yttrium sesquicarbide (space group I-43d, no. 220) by DFT (r2SCAN) => atomic volume 14.0 Å3/atom
ordered Cd0.2Zn0.8Te0.8S0.2 (space group Imm2, no. 44), H interstitial defect, in the growth that favours it most by r2SCAN+rVV10 with HSE06 band edges => formation energy for EF in the middle of the band gap 2.04 eV
Si2N2O (space group Cmc21), vacancy of O next to interstitial H by hybrid DFT (HSE06) (remark: shallow levels aren't counted) => min. stable charge state -2 e
InxGa1−xSe (x = 0.625) (space group P-6m2, no. 187), random-alloy phase by hybrid DFT (HSE06) => computed Eg^SOC 1.33 eV, computed bowing parameter b of the energy gap 0.23 eV
ordered Ga0.5Al0.5Sb (space group R3m, no. 160), Sb on the Al site by hybrid DFT (HSE06) => double donor level (2+/+) above Ev 0.57 eV, double donor level (2+/+) below Ec 0.48 eV, donor level (+/0) above Ev 0.95 eV, donor level (+/0) below Ec 0.10 eV
Se2SrTe (space group Pm, no. 6), Te monovacancy, site 1b at 0.33 0.5 0.87, in the growth that favours it most by r2SCAN+rVV10 with HSE06 band edges (remark: further charges may be stable) => formation energy at the VBM for charge state -2 1.84 eV
tetragonal red lead(110) surface, Pb-terminated, with O beneath, from the bulk band edges by hybrid DFT (HSE06) => VBM depth below vacuum 5.34 eV
Ca122(101) surface (space group I4/mmm, no. 139), As-terminated, with Fe beneath by DFT (r2SCAN) => vacuum work function 4.65 eV; vs measured: CaFe2As2 (122-type iron arsenide, I4/mmm): work function 2.7 eV ((001) face, photoemission spectroscopy)
GeMgSr (space group Pnma, no. 62), Mg on the Sr site, in the growth that favours it most by r2SCAN with HSE06 band edges => formation energy at the VBM for charge state 0 0.58 eV
Ba3Cu2O5(001) surface (space group Immm, no. 71), BaO-terminated, with CuO beneath by DFT (r2SCAN) => outward relaxation of surface Ba atoms relative to the slab center 0.02 Å, outward relaxation of surface O atoms relative to the slab center -0.02 Å
KNa2P3O9 (space group P-1), F on O's site, site 2i at 0.39 0.11 0.23, in the growth that favours it most by r2SCAN with HSE06 band edges => formation energy at the VBM for charge state +1 -2.63 eV, formation energy at the VBM for charge state 0 2.27 eV, formation energy at the VBM for charge state -1 6.41 eV
hexagonal WSi2 (space group P6222), Si vacancy, in the growth that favours it most by r2SCAN with HSE06 band edges (remark: further charges may be stable) => formation energy at the VBM for charge state -4 0.07 eV
AgAlSe4Zn2 (space group I-42m, no. 121), Zn on the Al site, in the growth that favours it most by r2SCAN with HSE06 band edges => formation energy at the VBM for charge state +1 1.07 eV, formation energy at the VBM for charge state 0 1.09 eV, formation energy at the VBM for charge state -1 1.29 eV
Al2SiTe (space group I-42d, no. 122), Al-site Ce, in the growth that favours it most by r2SCAN+rVV10 with HSE06 band edges => formation energy at the VBM for charge state +2 2.42 eV, formation energy at the VBM for charge state +1 2.64 eV, formation energy at the VBM for charge state 0 3.20 eV, formation energy at the VBM for charge state -1 4.85 eV, formation energy at the VBM for charge state -2 6.72 eV
FeB-type titanium monosilicide(001) surface (space group Pnma, no. 62), Ti-terminated, with Si beneath by DFT (r2SCAN) => vacuum work function 3.95 eV
Au3P7Sn(001) surface (space group P2_1/m, no. 11), terminated by 3 Au, with 3 P beneath, from the bulk band edges by DFT (r2SCAN) => VBM depth below vacuum 4.58 eV
diamond-cubic carbon, diffusion of interstitial As, +1 charge state, unpaired electrons: 2 by RPA+ on HSE06's orbitals (remark: If the spin changes on the way, to 0 unpaired electrons, the barrier in r2SCAN could be as low as 7.98 eV; If the spin changes on the way, to 0 unpaired electrons, the barrier in HSE06 could be as low as 7.86 eV; The program warned of lost_moment) => migration energy for three-dimensional diffusion 8.23 eV
LiGaSi2O6 (space group C2/c), Li vacancy by r2SCAN with HSE06 band edges (remark: further charges may be stable; The perfect crystal gains by a distortion that a defect or a carrier set off in another calculation, so it is probably unstable at 0 K, and these numbers are for the undistorted form) => PL FWHM (300 K, electron capture, initial charge 0) 0.84 eV
arsenic triselenide (space group Pnma, no. 62), Se-site Br, site 4c at 0.37 0.25 0.56 by hybrid DFT (HSE06) (remark: further charges may be stable; The perfect crystal gains by a distortion that a defect or a carrier set off in another calculation, so it is probably unstable at 0 K, and these numbers are for the undistorted form) => transition level (+/−) above Ev 1.18 eV, transition level (+/−) below Ec 0.09 eV
α-quartz GeO2 (space group P3121), P on Ge's site next to a vacancy of Ge by hybrid DFT (HSE06) (remark: P_Ge–v_Ge can rearrange into a lower defect; v_Ge can rearrange into a lower defect) => association energy (P(Ge)^• + V(Ge)′′ ⇌ (P(Ge)–V(Ge))′, positive if bound) 2.08 eV
CuGaSeTe(010) surface (space group Cc, no. 9), Cu-terminated, with GaTeSe beneath by r2SCAN+rVV10 => computed band gap at the surface 0.67 eV
Co3Ni(111) surface (space group Pm-3m, no. 221), Co3Ni-terminated, with Co3Ni beneath by DFT (r2SCAN) => tensile surface stress τ averaged over in-plane directions 2.2 N/m
Ga10La2Ni (space group I4/mmm, no. 139), diffusion of interstitial Ga, path: the easiest that leads in all three directions by r2SCAN on a learned potential's paths => Em (3D) 2.26 eV
BaCuSeF (space group P4/nmm), F on Se's site, in the growth that favours it most by r2SCAN with HSE06 band edges (remark: further charges may be stable) => formation energy for EF in the middle of the band gap 1.84 eV
fergusonite yttrium niobate, Y-site Er, in the growth that favours it most by r2SCAN with HSE06 band edges => formation energy at the VBM for charge state 0 0.10 eV
zinc-blende GaAs (space group F-43m), B on Ga's site next to a vacancy of As by DFT (r2SCAN) (remark: the host may rearrange around B_Ga–v_As(-1); B_Ga–v_As can rearrange into a lower defect) => metastable acceptor level (0/−) above Ev 0.72 eV
Fe2ILa2(10-14) surface (space group P6_3/mmc, no. 194), Fe2I-terminated, with 2 La beneath by r2SCAN+rVV10 => vacuum work function 3.15 eV
monoclinic gallium oxide, H interstitial defect by r2SCAN with HSE06 band edges => donor level (+/0) below Ec 0.03 eV
La2Zr2O7 (space group C2/m), (010) surface, ending in La over 2 O, from the bulk band edges by hybrid DFT (HSE06) => conduction band minimum below the vacuum level 0.51 eV
O7SeTe2 (space group Pmn2_1, no. 31) by hybrid DFT (HSE06) => computed monolayer band gap 4.58 eV
scheelite scandium vanadate(101) surface, O-terminated, with O, V and O beneath by DFT (r2SCAN) => outward relaxation of surface O atoms relative to the slab center -0.11 Å
O6ReSr2Tm(110) surface (space group Fm-3m, no. 225), terminated by 2 O, with Sr2TmReO2 beneath by DFT (r2SCAN) (remark: 4f moments left out) => on-site magnetic moment μ of the outermost Re atoms 0.34 μ_B